Computed values

* Zn2SSe [Cm]: HSE06@PBE calculated energy band gap 2.77 eV
* Ta2CaSrO6 [Imm2, no. 44]: HSEsol calculated energy band gap 0.00 eV
* calcite-type GaBO3 [R-3c], +2% biaxial strain in the (10-10) plane: HSE06@PBE calculated energy band gap 5.71 eV
* monoclinic zirconium oxide: HSE06@PBE calculated energy band gap 5.54 eV; vs measured: band gap = 5.5 eV
* ordered In1.5Ga0.5S3 [R3, no. 146], -1.5% equibiaxial strain in (0001): HSEsol calculated energy band gap 1.33 eV
* SnPbSSe [R3m, no. 160]: HSE06@PBE (remark: doubtful: the step to a band edge, which was taken from another method's bands, may not hold here) calculated energy band gap 0.00 eV
* Al2GaB3N6 [Amm2, no. 38], at a pressure of 2 GPa: HSE06@PBE calculated energy band gap 3.39 eV
* ZnSn2GeO4 [Cm], at 8 GPa: GW (G0W0@PBEsol) calculated energy band gap 1.73 eV
* Al2ScN3 [P3m1], +4.5% uniaxial strain along [1-100], other dimensions held: DFT-PBEsol calculated energy band gap 3.05 eV
* willemite-II silicon nitride [I-43d, no. 220], under biaxial strain of +2.4% in the (111) plane, other dimensions fixed: DFT-PBE calculated energy band gap 3.63 eV; vs measured: unstrained Si3N4 (amorphous): band gap = 5.0 eV (approximate value)
* GaAlN2 [P3m1]: HSE06@PBE calculated energy band gap 4.09 eV
* Si2O3H2 [R-3]: DFT (LDA) calculated energy band gap 6.20 eV
* ordered Sn0.5Ge0.5Se2 [P-3m1, no. 164], +2.4% strain applied along the [0001] axis: r2SCAN+rVV10 calculated energy band gap 0.23 eV
* hexagonal zinc(II) sulfide: DFT-PBEsol calculated energy band gap 2.15 eV; vs measured: band gap = 3.91 eV (2H, 2 K, gap at Gamma)
* WSSe, sheet, +3% biaxial strain in its plane: PBE0@PBE calculated energy band gap 2.40 eV
* MoSTe [R3m], +3% biaxial strain in the (0001) plane, other dimensions held: PBE+rVV10L calculated energy band gap 0.29 eV
* ZnCl2, sheet, +2% biaxial strain in its plane: HSE06@PBE calculated energy band gap 5.77 eV
* NbTa2CN2 [Cm, no. 8], ordered Cm structure with 44% unlike-atom pairs: DFT-r2SCAN calculated energy band gap 0.00 eV
* Ag4I3Cl [Pm-3m]: DFT (LDA) calculated energy band gap 0.00 eV
* ZrAl2SrO6 [Imm2, no. 44]: DFT-PBE calculated energy band gap 3.55 eV
* RuCoNiSi6 [P3m1], at 10 GPa: DFT-PBEsol calculated energy band gap 0.00 eV
* AlIn2GaO6 [R3], -3% biaxial strain in the (0001) plane: DFT-PBE calculated energy band gap 2.11 eV
* Sc2YLaO6 [Cm, no. 8], +2.25% strain along the [100] axis, no transverse cell relaxation: DFT-HSE06 calculated energy band gap 4.79 eV
* ordered Al0.5Ga1.5O3 [Cm, no. 8], -1% equibiaxial strain in (010): PBE+D3(BJ) calculated energy band gap 2.85 eV; vs measured: Al0.5Ga1.5O3 (alloy, monoclinic beta, C2/m): band gap = 5.15 eV (film, XPS energy loss onset)